[PBEsol] AlVO3 (C2/m), spins up-up-down: avg. NN distance rNN = 1.875 Å
[WC] tetragonal MnPtNi2N (P4/mmm), parallel magnetic moments: cell volume per atom = 11.1 A^3/atom
[SevenNet-0 (machine-learned potential)] Mn3Ge (P63/mmc), +2.4% uniaxial strain along [1-100]: cell volume per atom = 12.1 A^3/atom
[PBEsol] monoclinic Pb3MoO6 (C2/m), -3% equibiaxial strain in (001): theoretical Eg = 0.89 eV
[HSE06+D3(BJ)] Mo2SSe3 (Pmm2): theoretical Eg = 1.16 eV
[vdW-DF2] antifluorite Mg2Ge (Fm-3m): theoretical min. direct gap = 0.735 eV; vs observed: smallest direct gap = 1.64 eV
[PET-OMAD-S (machine-learned potential)] In4BSb2As3 (R3m): E_form = 0.17 eV atom⁻¹
[r2SCAN] monoclinic Al3In2As2Sb3 (Cm): unit-cell parameter a = 14.35 Å, cell parameter along the b axis = 4.353 Å, c-axis lattice parameter = 10.62 Å, theoretical density = 4.739 g/cm3, avg. NN distance rNN = 2.561 Å, conventional-cell β = 119.2 deg
[PBEsol] monoclinic Ta2IrAl5 (C2/m) (remark: without LO-TO splitting): maximum zone-center phonon frequency (no LO-TO splitting) = 383 cm⁻¹
[vdW-DF-cx] monoclinic KCl2 (C2/m): Debye characteristic temperature from elastic data = 180.6 K
[PET-OMat-S (machine-learned potential)] CuAl3As2Te2 (P-4m2): bulk modulus K = 58 GPa
[HSE06] RbY2TlSe4 (P-6m2), -1% biaxial strain in the (11-20) plane (remark: doubtful): me* = 0.68 m₀
[HSE06] hexagonal MgCdZnSe3 (P6_3mc), external pressure of 3 GPa: theoretical min. direct gap = 2.271 eV, median photon energy hν for optical transitions = 6.898 eV
[r2SCAN] monoclinic Pd4Cu5 (C2/m), keeping the Pd4Ag5 lattice: electronic DOS in a window of about ±0.2 eV centered on the Fermi energy = 0.373 states/eV per atom
[HSE06+D3] C4H12Br4CuN2 (C2/c): magnetic moment per atom = 0.04 μB per atom
[r2SCAN] SnTiO3 (Amm2): theoretical Eg = 1.51 eV; vs observed: SnTiO3 (R-3): band gap = 1.82 eV (powder, diffuse reflectance)
[HSE06] rhombohedral Sc2AsS (R-3m): theoretical Eg = 0.00 eV
[optB88-vdW] orthorhombic C2H6IP (Pbca): theoretical Eg = 2.83 eV
[rMS-RPBEl] monoclinic Ag2CuS2 (P2_1/c): electronic DOS in a window of about ±0.2 eV centered on the Fermi energy = 0.380 states/eV per atom
[HSE06] hexagonal Mn6NiBi2 (P-62m) (remark: not the ground state; doubtful: it relaxed to a cell whose proportions differ from the given one's by over 8%): E_form = -0.02 eV atom⁻¹
[LDA] tetragonal WC (P4/nmm): electronic DOS in a window of about ±0.2 eV centered on the Fermi energy = 0.487 states/eV per atom, average electron speed at the Fermi level = 7.021 10⁵ m/s
[SevenNet-l3i5 (machine-learned potential)] TiAgAl3 (P3m1): cell volume per atom = 18.2 A^3/atom
[r2SCAN+D3(BJ)] Br (I4/mmm): bulk modulus K = 29 GPa; vs observed: Br (solid, Cmce): bulk modulus = 14.3 GPa
[SG4] In5GaP3Sb3 (P3m1), +1.2% uniaxial strain along [0001]: cell volume per atom = 28.9 A^3/atom